First-principles data

Compound & Symmetry & Case & Theory & Volume [Å³ per atom] & measured \\
\hline
TaCo$_{2}$B$_{2}$ & Fmmm, orthorhombic & - & DFT (PBEsol) & 9.4 & - \\
Fr$_{2}$AgBiCl$_{6}$ & Fm$\bar{3}$m, cubic & - & r2SCAN+D3(BJ)-ATM & 31.5 & - \\
Ru$_{7}$Al & P$\bar{6}$m2, hexagonal & - & PET-OMAD-S (machine-learned potential) & 13.4 & - \\
CdIn$_{2}$SnO$_{6}$ & R$\bar{3}$, rhombohedral & - & DFT (PBEsol) & 13.4 & - \\
D019 WIr$_{3}$ & - & - & MACE-MPA-0 (machine-learned potential) & 14.7 & volume 14.35 Å³/atom (diffraction) \\
CdMgZnSSe$_{2}$ & Cc, monoclinic & - & r2SCAN meta-GGA & 24.7 & - \\
ordered Ga$_{0.8}$Al$_{0.2}$P & I$\bar{4}$, tetragonal & - & PET-OMAD-S (machine-learned potential) & 20.2 & - \\
RuNi$_{2}$Ge$_{4}$ & R$\bar{3}$m, rhombohedral & - & r2SCAN+rVV10 & 14.8 & - \\
GaBrI2 & C2/m & at 3 GPa & DFT-LDA & 31.2 & - \\
Mg$_{2}$GeO$_{4}$ & Imma, orthorhombic & at 16 GPa & r2SCAN+SOC & 9.4 & Mg2GeO4 (Fd-3m) at ambient pressure: volume 10.01 Å³/atom (diffraction) \\
Rh$_{2}$CuGe & Fm$\bar{3}$m, cubic & - & DFT (PBEsol) & 12.9 & - \\
MgCdAg2Sc2Te6 & P1 & - & MS0 & 34.0 & - \\
W$_{2}$CuCS$_{2}$ & P3m1, trigonal & - & HSE06 hybrid DFT & 14.2 & - \\
Pb4SSeTe2 & Pmm2 & - & r2SCAN meta-GGA & 31.5 & - \\
B3As2N & Cmc21 & - & PET-OMAD-S (machine-learned potential) & 10.6 & - \\
ordered Al$_{0.5}$In$_{0.25}$Ga$_{0.25}$As$_{0.25}$Sb$_{0.75}$ & Amm2, orthorhombic & - & AM05 & 29.0 & - \\
Os2O5 & C2/m & - & TM & 13.0 & - \\
Cu$_{3}$TaS$_{3}$Te & R3m, rhombohedral & - & rev-vdW-DF2 & 22.0 & - \\
ordered Cd$_{0.5}$Zn$_{0.5}$Al$_{0.5}$In$_{1.5}$O$_{4}$ & R3m, rhombohedral & - & HSE06 hybrid DFT & 12.4 & - \\
PtAg3 & Pm-3m & -1% uniaxial strain along [001] & r2SCAN meta-GGA & 16.6 & - \\
Zr$_{4}$CuGaC$_{2}$ & P$\bar{6}$m2, hexagonal & - & SevenNet-0 (machine-learned potential) & 16.9 & - \\
RbSc$_{2}$Cl$_{7}$ & Cmmm, orthorhombic & -1.5% biaxial strain in the (001) plane & DFT (PBEsol) & 25.0 & - \\
Sc3In2GaN6 & P3m1 & - & r2SCAN meta-GGA & 14.3 & - \\
ordered Cs$_{0.5}$Na$_{0.5}$MgSb & P4mm, tetragonal & - & optPBE-vdW & 34.8 & - \\
AuAg & I41/amd & - & HSE06 hybrid DFT & 17.6 & - \\
SrPdO3 & P6322 & - & HSE06 hybrid DFT & 15.2 & - \\
ZnSe & Pmmn & - & DFT (PBEsol) & 24.4 & ZnSe (F-43m): volume 22.55 Å³/atom (diffraction) \\
fluorite CdF$_{2}$ & Fm$\bar{3}$m, cubic & -2.25% uniaxial strain along [111] & DFT (PBEsol) & 12.9 & unstrained CdF2 (Fm-3m): volume 13.03 Å³/atom (diffraction) \\
Ru$_{4}$NiPd$_{3}$P$_{4}$ & P$\bar{4}$3m, cubic & - & DFT (PBEsol) & 13.7 & - \\
K$_{2}$BeGeTe$_{4}$ & I$\bar{4}$, tetragonal & +1% biaxial strain in the (001) plane & rSCAN & 34.0 & - \\
BaCrF$_{6}$ & R$\bar{3}$m, rhombohedral & at 12 GPa & CHGNet 0.3.0 (machine-learned potential) & 12.5 & BaCrF6 (R-3m) at ambient pressure: volume 13.83 Å³/atom (diffraction) \\
CaMnRhAsP & Imm2, orthorhombic & - & r2SCAN meta-GGA & 16.5 & - \\